First-principles data

BBe2Na (space group Fm-3m)
functional: r2SCAN
heat of formation: 0.8 eV/atom

titanite-type CaSi2O5 (space group C2/c)
functional: PBE
volume: 10 Å³/atom
expt.: volume = 10.00 Å³/atom (diffraction)

F3FeNa4O2 (space group P-3m1)
functional: r2SCAN+U
net magnetization: 0.5 μ_B/atom

sodium metathioborate (space group R-3c)
functional: r2SCAN
mass density: 1.98 g/cm³
ΔE vs. competing phases: 3 meV/atom
cohesive energy: 4.20 eV/atom